When GeS2 (I-42d) is measured, the volume is 22.88 Å³/atom (diffraction). GeS2 in P4_2/nmc, #137 was studied in PET-MAD-S 1.6+D3(BJ) (machine-learned potential), where its mean atomic volume equals 22.4 Å^3/atom.
Within PET-OMat-S (machine-learned potential), the scandium aluminum nitride Sc2AlN3 in Immm, #71 ((001)-plane biaxial strain: -0.5%) is found to have a mean atomic volume of 10.5 Å^3/atom.
the vanadium tantalum oxide VTaO4 in P-4m2, #115 was studied in GGA-PBE, where its mean atomic volume equals 10.2 Å^3/atom.
Within GFN1-xTB (tight binding), the ruthenium nickel silicide RuNi3Si4 in Pm, #6 is found to have a mean atomic volume of 14.2 Å^3/atom.
Within GGA-PBEsol, the Sc-Ir-Pt-Ga compound Sc4IrPtGa2 in R-3m, #166 ((0001)-plane biaxial strain: -1.6%) is found to have a mean atomic volume of 17.1 Å^3/atom.
Within GGA-PBEsol, ordered Sn2.5Ge0.5C2 in Imm2, #44 is found to have a mean atomic volume of 17.9 Å^3/atom.
In3Ga2P3As2 in R3m, #160 (pressurized to 4 GPa) was studied in SevenNet-0 (machine-learned potential), where its mean atomic volume equals 23.8 Å^3/atom.
Within r²SCAN, ordered Zr0.75Ti0.25Se2 in Pmm2, #25 is found to have a mean atomic volume of 27.6 Å^3/atom.
Measurements on ZrSi (Cmcm) find a volume of 17.49 Å³/atom (diffraction). the zirconium silicide ZrSi in Cmmm, #65 was studied in GGA-PBEsol, where its mean atomic volume equals 17.5 Å^3/atom.
Experimentally, SrSe (Fm-3m) has a volume of 30.23 Å³/atom (diffraction). Within GGA-PBEsol, rock-salt SrSe in Fm-3m, #225 is found to have a mean atomic volume of 29.7 Å^3/atom.
W3MoTe8 in P-6m2 was studied in LDA, where its mean atomic volume equals 23.8 Å^3/atom.
CsCl-type RuSi in Pm-3m was studied in GGA-PBEsol, where its mean atomic volume equals 12.3 Å^3/atom.
Within r²SCAN, ordered Sn0.25Ge0.5625Si0.1875 in P3m1, #156 is found to have a mean atomic volume of 25.2 Å^3/atom.
Within MACE-MPA-0 (machine-learned potential), the titanium platinum nickel silicide Ti2PtNiSi4 in Pm, #6 ((001)-plane biaxial strain: +0.8%) is found to have a mean atomic volume of 14.8 Å^3/atom.
the Ag-Al compound AgAl4 in P-6m2, #187 ((11-20)-plane biaxial strain: -2%) was studied in GGA-PBEsol, where its mean atomic volume equals 16.0 Å^3/atom.
Within PET-OMat-S (machine-learned potential), Rh4CoAl3 in P3m1 is found to have a mean atomic volume of 13.8 Å^3/atom.
ordered Ga0.8Al0.2N in R-3m, #166 was studied in PET-MAD-S 1.6 (machine-learned potential), where its mean atomic volume equals 9.1 Å^3/atom.
Within GGA-PBEsol, the niobium titanium tungsten nitride Nb2Ti3W3N8 in P3m1, #156 ((0001)-plane biaxial strain: +1%) is found to have a mean atomic volume of 10.2 Å^3/atom.
the yttrium scandium aluminum nitride YScAlN3 in I4mm, #107 (pressurized to 3 GPa) was studied in GGA-PBE, where its mean atomic volume equals 11.8 Å^3/atom.
Within Tersoff (force field), ordered Ge0.7Si0.3 in R3m, #160 (ε_[0001] = +1.5%, uniaxial) is found to have a mean atomic volume of 22.0 Å^3/atom.
Within MACE-MPA-0 (machine-learned potential), Nb2SiAs in P6_3/mmc, #194 is found to have a mean atomic volume of 17.3 Å^3/atom.
VNiGe2Si2 in F222, #22 was studied in GGA-PBE, where its mean atomic volume equals 13.9 Å^3/atom.
Within GGA-PBE, the lead scandium bismuth oxide Pb2ScBiO6 in P4/mmm, #123 is found to have a mean atomic volume of 14.8 Å^3/atom.
Within GGA-PBEsol, the tantalum aluminum carbide Ta3Al3C5 in P6_3/mmc, #194 (pressurized to 5 GPa) is found to have a mean atomic volume of 10.8 Å^3/atom.